First-principles data

r²SCAN predicts that NbWCN [Pmma, no. 51] has a lattice constant a of 5.548 Å, a b-axis lattice constant of 2.961 Å, a length of lattice vector c of 5.126 Å, a density of 11.94 g/cm³ and a mean nearest-neighbour distance of 2.163 Å.
PET-OMat-S (machine-learned potential) gives TaN [P-62m] (+3% biaxial strain in the (0001) plane) a volume per atom of 12 Å3/atom. In the lab, unstrained TaN (P-62m) shows a volume of 11.34 Å³/atom (diffraction).
revTPSS predicts that Mn₂Co₃Pt₃ [P4̄m2, no. 115] has a calculated energy gap of 0.0 eV.
vdW-DF-cx gives In₂AlP₃ [P3̄m1, no. 164] a lowest zone-centre optic mode frequency (negative when imaginary) of 84.82 cm-1.
GGA-PBE predicts that MnCoNi₆ [Pmm2, no. 25] (ε_[001] = +1.5%, uniaxial) has a volume per atom of 11 Å3/atom.
GGA-PBEsol predicts that wurtzite gallium nitride [P6₃mc, no. 186] ((112̄0) plane strained biaxially by +3%, remaining dimensions unchanged) has an energy difference ΔE with respect to the unstrained lattice of 25.19 meV per atom.
GGA-PBEsol predicts that Ga₃N₂P [P3m1, no. 156] (ε_biax = -1.2% in the (0001) plane) has a D(E) averaged from about 0.4 eV below to about 0.4 eV above EF of 0.086 states/eV per atom, an energy difference ΔE with respect to the unstrained lattice of 3.955 meV per atom and a mean in-plane stress σ∥ (positive = tensile) of -3.327 GPa.
DFT-LDA predicts that Pd₂GeSi [Pmn2₁, no. 31] (ε_[001] = +1.5%, uniaxial) has a D(E) averaged from about 0.2 eV below to about 0.2 eV above EF of 0.267 states/eV per atom.
GGA-PBEsol gives ScBiFe2O6 [R3] (at 3 GPa) a maximum atom-resolved spin moment of 3.669 μB.
PBE+U predicts that Ba5Ta2V2O15 [P-3m1] has a formation enthalpy of -3.1 eV/atom.
PW91 gives half-Heusler HfNiSi (ε_biax = -0.75% in the (001) plane) an energy difference ΔE with respect to the unstrained lattice of 1.709 meV per atom and a mean in-plane stress σ∥ (positive = tensile) of -2.282 GPa.
MACE-MPA-0 (machine-learned potential) predicts that TaSi [Cmmm, no. 65] has a volume per atom of 16 Å3/atom.
r²SCAN+rVV10 gives Sn₂Ge₂SeTe₃ [Pm, no. 6] (ε_biax = -0.5% in the (001) plane) a volume per atom of 29 Å3/atom.
GGA-PBE predicts that GeTiO₃ [Amm2, no. 38] has a formation enthalpy of -2.2 eV/atom.
GFN1-xTB (tight binding) predicts that gallium arsenide [P6₃/mmc, no. 194] (remark: doubtful: it relaxed to a cell whose proportions differ from the given one's by over 8%) has a volume per atom of 31 Å3/atom. In experiments on GaAs (F-43m), the volume is 22.59 Å³/atom (diffraction).
PET-OMat-S (machine-learned potential) predicts that FeCd₁₃ [C2/m, no. 12] (ε_[010] = -3%, uniaxial) has an energy difference ΔE with respect to the unstrained lattice of 0.898 meV per atom and a uniaxial stress σ (positive in tension) of -0.397 GPa.